Calculated properties

* WRuP2I2 in P-6m2: PET-OMat-S (machine-learned potential) (remark: doubtful: it includes the strain energy of another functional's geometry) ΔH$_{f}$ 0.34 eV atom⁻¹
* ReSTe in R3m: PBE+D3(BJ) ρ 9.540 g cm⁻³, mean distance to the closest neighbouring atom 2.499 Å, unit-cell parameter a 3.230 Å, lattice constant c 19.99 Å, mean Re-site bond distance (CN = 6) 2.572 Å
* Ca$_{3}$Ag$_{3}$PAs$_{2}$ in P$\bar{6}$, -1.2% (0001) biaxial strain: DFT (PBEsol) strain component in the direction normal to (0001) 0.905 %
* NaAlSiO$_{4}$ in P6$_{3}$: DFT (PBEsol) (remark: doubtful) reciprocal of the direction-averaged inverse hole effective mass 1.978 m_e
* MgSn$_{3}$O$_{4}$ in P4mm: rev-vdW-DF2 reciprocal of the direction-averaged inverse hole effective mass 0.948 m_e
* Pb2TiSnO6 in I4/m, +1% biaxial strain in the (110) plane: mBJ reciprocal of the direction-averaged inverse hole effective mass 0.678 m_e
* KSbSe2 in P2/c, -4.5% biaxial strain in the (100) plane: PET-MAD-S 1.6 (machine-learned potential) lowest optical-branch frequency at the BZ center (negative for an imaginary mode) 23.21 cm^-1
* PtFeF4 in I4/mcm: PBE+U ΔH$_{f}$ -1.80 eV atom⁻¹
* Ag$_{2}$In$_{2}$Sn in Cm, +2% (100) biaxial strain, out-of-plane dimension fixed: DFT (PBE) (remark: doubtful: the k-mesh, or the interpolation on it, may be too coarse) average DOS within approximately ±0.2 eV of the Fermi level 0.417 states/eV per atom
* C$_{2}$Si$_{5}$ in R3m: DFT (PBE) volume 15.1 Å3/atom
* HfTa2Nb2N5 in I4mm, +1.5% biaxial strain in the (001) plane: r2SCAN meta-GGA (remark: doubtful) average DOS within approximately ±0.2 eV of the Fermi level 0.365 states/eV per atom
* MnFeCo$_{3}$Pt$_{3}$ in Pmmm: DFT-LDA theoretical VBM–CBM gap 0.00 eV
* In$_{2}$GeSiO$_{7}$ in Cm, -1.5% (001) biaxial strain: DFT (PBEsol) CBM effective mass 0.30 m_e
* ZrTi$_{3}$O$_{8}$ in C222, uniaxially strained by +1.5% along [001]: PET-OMat-S (machine-learned potential) volume 12.5 Å3/atom
* Zn3Pt3Si2 in Pmmm, at 8 GPa: DFT (PBEsol) unit-cell parameter a 3.937 Å, lattice parameter b 3.856 Å, lattice constant c 7.026 Å, ρ 13.04 g cm⁻³, mean distance to the closest neighbouring atom 2.594 Å, mean Pt-site bond distance (CN = 12) 2.667 Å
* Al4AsPN2 in P-42m: DFT (PBEsol) volume 15.2 Å3/atom
* CoFeNi$_{2}$ in Pmmm: DFT (PBEsol) (remark: not the ground state) average DOS within approximately ±0.4 eV of the Fermi level 1.643 states/eV per atom, largest atomic spin magnetic moment 2.341 μB
* AlLa in Pm-3m: r2SCAN meta-GGA (remark: without LO-TO splitting) highest Γ-point phonon frequency 190 cm^-1
* LuNi5 in P6/mmm: DFT (PBE) volume 13.4 Å3/atom; vs experiment: volume = 13.39 Å³/atom (diffraction)
* Ta3NbC4 in C2/m, -0.5% uniaxial strain along [001]: r2SCAN meta-GGA unit-cell parameter a 10.50 Å, lattice parameter b 3.164 Å, lattice constant c 5.450 Å, ρ 12.73 g cm⁻³, mean distance to the closest neighbouring atom 2.226 Å, shortest Nb–neighbor distance in the first coordination shell 2.245 Å
* TaVO$_{4}$ in Cmmm: DFT (PBE) (remark: doubtful: it includes the strain energy of another functional's geometry) ΔH$_{f}$ -2.71 eV atom⁻¹
* Ta$_{4}$Co$_{7}$Cu in C2/m, +1% (100) biaxial strain: EAM (force field) volume 13.2 Å3/atom
* SrFe$_{2}$HfO$_{6}$ in R32: DFT (PBEsol) (remark: doubtful) ΔH$_{f}$ -2.20 eV atom⁻¹
* LaPd2Ga3 in P6/mmm: DFT (PBE) average DOS within approximately ±0.2 eV of the Fermi level 0.410 states/eV per atom